Crystal  Space group  Case  Functional  Remark  Volume [Å3/atom]  measured
calcite-type VBO3  -  +1% equibiaxial strain in (0001)  MACE-MPA-0 (machine-learned potential)  -  9.5  unstrained VBO3 (R-3c): volume = 8.64 Å³/atom (diffraction)
isoferroplatinum (FePt3)  -  -  r2SCAN  not the ground state  14.7  volume = 14.42 Å³/atom (diffraction)
Sr3IrFeO6  No. 167  -  PBE+U  -  13.8  -
Pb2TiSnO6  No. 123  under 15 GPa  PBEsol  -  11.9  -